Computed values

| Crystal | Symmetry | Functional | Remark | top zone-centre optical mode [cm^-1] | expt. |
|---|---|---|---|---|---|
| Pb2ScTaO6 | Pmm2, no. 25 | MACE-MPA-0 (machine-learned potential) | without LO-TO splitting | 704 | Pb2ScTaO6 (Fm-3m): highest zone-centre phonon 823 cm⁻¹ (single crystal, Raman scattering) |